PBEsol predicts that monoclinic Sc9AlIn2N12 (C2/m) has a mean atomic volume of 11.2 A^3/atom. In experiments on Pt (Fm-3m), the volume is 15.09 Å³/atom (diffraction). PBE gives face-centered cubic Pt a mean atomic volume of 15.6 A^3/atom. PBEsol predicts that monoclinic ZrTaVSi6 (P2) has a mean atomic volume of 14.5 A^3/atom. LDA gives 1T-HfS2 (P-3m1) a mean atomic volume of 20.7 A^3/atom. PBEsol predicts that monoclinic Hg4Mg5ZnS4Te6 (Pm) has a mean atomic volume of 29.2 A^3/atom. PBE+D3(BJ) gives monoclinic In3Sb3SeTe5S3 (Cm) a mean atomic volume of 27.5 A^3/atom. PBE+D3 gives Ba3SrO2I4 (Cm) a mean atomic volume of 34.2 A^3/atom. When LiGaO2 (Pna21) is measured, the volume is 10.75 Å³/atom (diffraction). PBEsol gives alpha-LiGaO2 (R-3m) a mean atomic volume of 8.8 A^3/atom. Experimentally, Al2Cu (I4/mcm) has a volume of 14.96 Å³/atom (diffraction). EAM (force field) predicts that orthorhombic Al2Cu (Cmcm) has a mean atomic volume of 13.6 A^3/atom. PBEsol predicts that FeNi3B4 (Pm) has a mean atomic volume of 7.8 A^3/atom. PBEsol predicts that Ti2V2SiGe3 (Fmm2) has a mean atomic volume of 14.5 A^3/atom. In the lab, KHg2 (Imma) shows a volume of 30.55 Å³/atom (diffraction). r2SCAN predicts that orthorhombic KHg2 (Imma) has a mean atomic volume of 31.5 A^3/atom. PBEsol gives Fe2HfO4 (Fd-3m) a mean atomic volume of 11.5 A^3/atom. PBE+D3(BJ) predicts that trigonal ordered In0.5Ga0.5Se (P3m1) has a mean atomic volume of 26.8 A^3/atom. PBE predicts that Sr2HfSnO6 (I4/m) has a mean atomic volume of 13.8 A^3/atom. Experimentally, Sc (P63/mmc) has a volume of 25.00 Å³/atom (diffraction). PBEsol predicts that hcp Sc has a mean atomic volume of 23.6 A^3/atom. Experimentally, Sr2CuWO6 (I4/m) has a volume of 12.40 Å³/atom (diffraction). PBE gives double perovskite Sr2CuWO6 a mean atomic volume of 12.9 A^3/atom. PBEsol predicts that tetragonal La4MnFeCo2Si4 (I-42m) has a mean atomic volume of 19.2 A^3/atom. PBE gives GaBP2 (P-4m2) a mean atomic volume of 15.9 A^3/atom. PBE gives rhombohedral ordered CdS0.8Se0.2 (R3m) a mean atomic volume of 26.7 A^3/atom. PBE gives orthorhombic RuMnO4 (Cmmm) (remark: doubtful) a mean atomic volume of 10.1 A^3/atom. GFN1-xTB (tight binding) gives Co3PtSi4 (R3) a mean atomic volume of 12.6 A^3/atom. r2SCAN predicts that GaAl3Sb4 (Amm2) has a mean atomic volume of 29.4 A^3/atom. In experiments on Si (Fd-3m), the volume is 20.02 Å³/atom (diffraction). PBE gives monoclinic Si (C2/m) a mean atomic volume of 21.2 A^3/atom.